Q: What does DFT (PBE) give for CdSnO3 [R32] (-1.5% biaxial strain in the (11-20) plane)?
A: The volume per atom is 13.1 Å³ per atom.

Task: estimate the PET-OMat-S (machine-learned potential) result for Cu$_{2}$CoSnS$_{4}$ (CCoTS) [No. 42] (+1% strain applied along the [010] axis).
Answer: volume per atom 19.8 Å³ per atom
In experiments on unstrained Cu2CoSnS4 (I-42m), the volume is 19.63 Å³/atom (diffraction).